Simulation summary

KInTe₂ (space group No. 119)
functional: r²SCAN
V/N: 36.8 A^3/atom
experiment: KInTe2 (I4/mcm): volume = 33.53 Å³/atom (diffraction)

Sc₃InN₄ (space group No. 47), -2.4% biaxial strain in the (010) plane
functional: optB88-vdW
computed minimum direct band gap: 0.756 eV